DFT results

Compound	Space group	Case	expt.	Functional	Remark	Result
V₃TaSe₁₀	#6	-	-	rev-vdW-DF2	-	ΔH_mix relative to V₂Se₅ (Pmmn) and Ta₂Se₅ (Pmmn) 3.601 meV per atom
Sn₂Pd₃Mg₂	#160	Ag_Pd center (site 2 of 3), substituted fraction x = 1/12	-	PBEsol	-	density of electronic states g(E) within roughly 0.4 eV on either side of the Fermi level 0.376 states/eV per atom
CuPdHf₄	#123	(110) facet, 11.2 Å slab	-	HSEsol	-	theoretical energy band gap 0.00 eV
Mg6RhIn2	P31m	-	-	HSE12	doubtful	density of electronic states g(E) within roughly 0.4 eV on either side of the Fermi level 0.301 states/eV per atom
chalcopyrite ZnSnAs2	I-42d	Ni substituting for Sn, 1 in 8	-	r2SCAN	doubtful	substitutional energy 1.53 eV
Mo₃B₂	#127	Gd_Mo center (12-fold site), substituted fraction x = 1/18	-	PBEsol	-	substitutional energy 2.57 eV
TlRbCsSb	#44	(010) facet, 9.3 Å slab	-	TM	doubtful: it includes the strain energy of another functional's geometry	surface energy per unit area 0.29 J/m2
Al₃InP₂Sb₂	#160	(11-20) facet, 4.2 Å slab	-	N12-SX	-	theoretical energy band gap 2.37 eV
orthorhombic TaLaO₄	-	Pd_Ta center, x_Pd = 25%	-	Hartree-Fock	doubtful: the cells may be in different spin or electronic states, so their differences needn't come from the stated change	maximum spin magnetic moment on a single atom 1.008 μ_B
Cu₁₃Au₃	#38	Pt_Au center (next to 2 Au and 10 Cu), substituted fraction x = 1/6	-	HSE06	-	density of electronic states g(E) within roughly 0.4 eV on either side of the Fermi level 0.227 states/eV per atom
Cu₄NaSe₃S	#156	-	-	PBEsol	-	volume per atom 18.2 Å3/atom
Au₂BaGeTe₄	#23	-	-	PBEsol+D3(BJ)	doubtful: it includes the strain energy of another functional's geometry	ΔH_f -0.31 eV per atom
Ga₃NiPt₄Y₂	#21	Al_Ga center (8-fold site), substituted fraction x = 1/9	-	r2SCAN	-	density of electronic states g(E) within roughly 0.4 eV on either side of the Fermi level 0.515 states/eV per atom
BaSc2S3	P-3m1	-	-	optB88-vdW	-	density of electronic states g(E) within roughly 0.4 eV on either side of the Fermi level 0.479 states/eV per atom
AgZr₃	#223	Cu_Ag center, substituted fraction x = 1/8	-	vdW-DF2	-	density of electronic states g(E) within roughly 0.4 eV on either side of the Fermi level 1.202 states/eV per atom
GaPd₂Mn	-	slab cut parallel to the (100) plane, approximately 8 Å in thickness, {110}-oriented in the parent tetragonal frame, indium in place of the outermost gallium	-	PBEsol	doubtful	spin polarization near the Fermi level -13.69 %
SnSi5C3Ge3	Pmm2	neutral C vacancy (site 3 of 3), 48-atom cell	-	SG4	-	density of electronic states g(E) within roughly 0.4 eV on either side of the Fermi level 0.180 states/eV per atom
In₃Y₂LaSe₆	#12	-	-	r2SCAN	-	average distance between Y and its 6 nearest neighbours 2.888 Å; average distance between La and its 6 nearest neighbours 3.005 Å
InSc₅Y₂N₈	#160	neutral V_N center (site 6 of 8), supercell size: 48 atoms, reference: pure elements	-	HSE06	doubtful: it includes the strain energy of another functional's geometry	defect formation enthalpy ΔH_f 2.19 eV
NiVP	#189	neutral v_Ni center, supercell size: 27 atoms, reference: pure elements	-	SCAN+rVV10	doubtful: it includes the strain energy of another functional's geometry	defect formation enthalpy ΔH_f 1.33 eV
TiO	#189	Ni_Ti center (6-fold site), substituted fraction x = 1/18	-	HSE06	-	density of electronic states g(E) within roughly 0.4 eV on either side of the Fermi level 0.111 states/eV per atom; spin polarization near the Fermi level -0.26 %; total spin moment m_s of the cell 1.637 μ_B; maximum spin magnetic moment on a single atom 1.208 μ_B
Cu₄Pd₃	#69	-	-	EAM (force field)	doubtful: it relaxed to a cell whose proportions differ from the given one's by over 8%	volume per atom 13.3 Å3/atom
NiC₂N₂S₂	#12	-	band gap 2.5 eV (powder, diffuse reflectance)	HSEsol	-	theoretical energy band gap 2.55 eV
V₅TaN₁₀	#8	-	-	r2SCAN	doubtful	orientationally averaged effective hole mass (harmonic average) 0.868 m₀
NiCo₃Ir	#160	(11-20) facet, 6.4 Å slab	-	BEEF-vdW	-	work function Φ 4.73 eV
zinc-blende FeN	#216	-	volume 9.99 Å³/atom (diffraction)	vdW-DF3-opt2	-	volume per atom 9.3 Å3/atom
Cr₅Ba₅O₁₄	#164	As_O center (2-fold site), substituted fraction x = 1/14	-	TM	not the ground state	theoretical largest spacing between adjacent energy levels near the Fermi level 0.425 eV; theoretical electronic gap between occupied and empty levels 0.025 eV
MoPt2	Cmmm	-	-	AM05	-	density of electronic states g(E) within roughly 0.4 eV on either side of the Fermi level 0.840 states/eV per atom
In₂AgSbTe₂	#119	-	-	r2SCAN+SOC	-	volume per atom 34.5 Å3/atom
PbSnCd₂P₃Sb	#1	-	-	HSE06	doubtful: it includes the strain energy of another functional's geometry	ΔH_f -0.02 eV per atom
Ge₃Si₁₁	#8	-	-	r2SCAN	-	lattice parameter a 16.89 Å; b 3.880 Å; lattice parameter c 9.493 Å; angle β between the conventional lattice vectors a and c 112.0 °
Ti₄BN₂	#63	-	-	vdW-DF-cx	-	density of electronic states g(E) within roughly 0.4 eV on either side of the Fermi level 0.484 states/eV per atom